Ta2MoS6, sheet by PBEsol => electron affinity 5.69 eV
tin silicide SnSi3 (space group P3m1, no. 156) by GFN1-xTB (tight binding) => lowest optical phonon at the zone centre (negative if imaginary) 55.08 cm⁻¹
TiNbMn4 intermetallic (space group P-3m1, no. 164) by PBE => volume 12.9 Å³/atom
beta-Sn3N4 (space group P63/m), -1.5% uniaxial strain along [0001] by PET-MAD-S 1.6 (machine-learned potential) => energy relative to the unstrained cell 2.700 meV/atom, uniaxial stress, positive in tension -3.401 GPa
Si7Ge3Sn4 (space group R3m, no. 160), +3% equibiaxial strain in (10-10) by PBEsol => lattice constant c 73.06 Å, density 4.178 g/cm³, mean distance to the nearest neighbour 2.502 Å, shortest distance from Ge to its first shell of neighbours 2.439 Å, longest distance from Ge to its first shell of neighbours 2.595 Å, strain normal to the (10-10) plane -2.018 %
MoSe2, sheet, on the lattice of MoS2 by r2SCAN => electron affinity 3.82 eV
Fe5Co3Ni2 intermetallic (space group Cmmm, no. 65) by MACE-MPA-0 (machine-learned potential) (remark: doubtful: it relaxed to a cell whose proportions differ from the given one's by over 8%; without LO-TO splitting) => highest zone-center phonon frequency 261 cm-1
strontium titanium niobium oxide Sr2TiNbO6 (space group P4/mmm, no. 123) by r2SCAN => volume 12.6 Å³/atom
TaNbP2 (space group P3m1) by optB88-vdW (remark: doubtful) => density of states within about 0.2 eV of the Fermi level 0.411 states/eV per atom
RhCo (space group P-6m2), +2% biaxial strain in the (0001) plane, other dimensions held by PBEsol => density of states within about 0.2 eV of the Fermi level 1.135 states/eV per atom, mean Fermi velocity 3.465 10⁵ m/s, spin polarisation near the Fermi level -23.91 %, largest spin moment on one atom 2.012 μB
YBi2 (space group Cmce) by SevenNet-0 (machine-learned potential) => formation energy -0.60 eV/atom
AlOCl (space group Pmmn, no. 59), -1% uniaxial strain parallel to [100] by PBE+D3(BJ) => longest distance from O to its first shell of neighbours 1.983 Å, mean transverse strain 0.241 %
Ge2SSe, sheet, ε_biax = -1% in plane by PBE (remark: doubtful) => electron affinity 3.26 eV
NiAs2O6 (space group P-31m, no. 162), +1% equibiaxial strain in (0001) by PW91 => largest spin moment on one atom 1.641 μB; vs measured: unstrained NiAs2O6 (P-31m): ordered moment = 2.11 μB (for Ni, neutron powder diffraction)
Cs2PtCl3F3 (space group Fmm2, no. 42) by r2SCAN => formation energy -1.93 eV/atom
GaSe, sheet by PBE+D3(BJ) => ionization energy 5.84 eV
titanium molybdenum sulfide TiMoS4 (space group P-6m2, no. 187) by r2SCAN+D3(BJ) (remark: doubtful) => density of states within about 0.2 eV of the Fermi level 0.150 states/eV per atom
CuRu2P2I2 (space group F-43m, no. 216), -0.5% uniaxial strain parallel to [111] by PBE (remark: doubtful) => mean transverse strain 0.160 %
WMo3N4 (space group P-3m1) by PBEsol => volume 9.8 Å³/atom
4H-BaMnO3 (space group P63/mmc), +1.5% biaxial strain in the (11-20) plane by PBEsol (remark: not the ground state) => volume 12.8 Å³/atom; vs measured: unstrained BaMnO3 (R-3m): volume = 12.93 Å³/atom (diffraction)
cubic SrHfO3 (space group Pm-3m, no. 221), at p = 5 GPa by r2SCAN+SOC => volume 13.6 Å³/atom
scandium gallium arsenide Sc3GaAs4 (space group P3m1, no. 156) by r2SCAN (remark: without LO-TO splitting) => highest zone-center phonon frequency 277 cm-1
MnRu2Al intermetallic (space group I4/mmm, no. 139), -1% equibiaxial strain in (001) by PBEsol => strain normal to the (001) plane 0.898 %
BeGeCTe (space group I212121, no. 24), -1.5% equibiaxial strain in (010) by PBEsol => longest distance from Te to its first shell of neighbours 2.582 Å, strain normal to the (010) plane 1.667 %